Calculated properties

At the PET-MAD-S 1.6 (machine-learned potential) level, cubic SrTiO3 in Pm-3m, No. 221 shows an atomic volume of 11.9 A^3/atom. In experiments on it, the volume is 11.91 Å³/atom (diffraction). According to DFT-PBEsol, TiS in P63/mmc, No. 194 (+3% [11-20] uniaxial strain) has a total energy per atom referenced to zero strain of 5.695 meV atom⁻¹ and a σ (uniaxial, tension positive) of 4.744 GPa. At the DFT-PBEsol level, GaAl2B2As5 in Imm2 (-3% uniaxial strain along [100], other dimensions held) shows a lowest optical phonon frequency at Γ (imaginary shown as negative) of 57.40 cm⁻¹. According to DFT-PBEsol, ZnSiN2 in R-3m, No. 166 ((0001)-plane biaxial strain: -2%) has a total energy per atom referenced to zero strain of 13.98 meV atom⁻¹ and a mean in-plane stress (negative in compression) of -14.11 GPa. According to PW91, YAl2 in Fd-3m (+0.5% biaxial strain in the (001) plane) has an atomic volume of 20.5 A^3/atom. According to DFT (r2SCAN), ZrTiO4 in P-4m2, No. 115 has a unit-cell parameter a of 3.495 angstrom, a c-axis lattice parameter of 5.198 angstrom, a crystallographic density Dx of 5.310 g/cm^3, a mean nearest-neighbor separation of 1.987 angstrom, a distance from zirconium to the closest atom in its first coordination shell of 2.016 angstrom and a longest Zr bond length in the first coordination shell of 2.016 angstrom. As measured, ZrTiO4 (orthorhombic, Pbcn) has a density of 5.15 g/cm³ (theoretical density from unit cell). At the rev-vdW-DF2 level, W2SnMoSe4Te4 in Cm, No. 8 ((100)-plane biaxial strain: +2%) shows a longest Mo bond length in the first coordination shell of 3.064 angstrom and an out-of-plane strain normal to (100) of -1.337 %. At the DFT-PBEsol level, Sr2Ag2CTe in P-6m2, No. 187 shows a crystallographic density Dx of 6.141 g/cm^3, a mean nearest-neighbor separation of 2.726 angstrom, a unit-cell parameter a of 4.422 angstrom, a c-axis lattice parameter of 8.471 angstrom and a mean Sr-site bond distance (CN = 6) of 3.071 angstrom.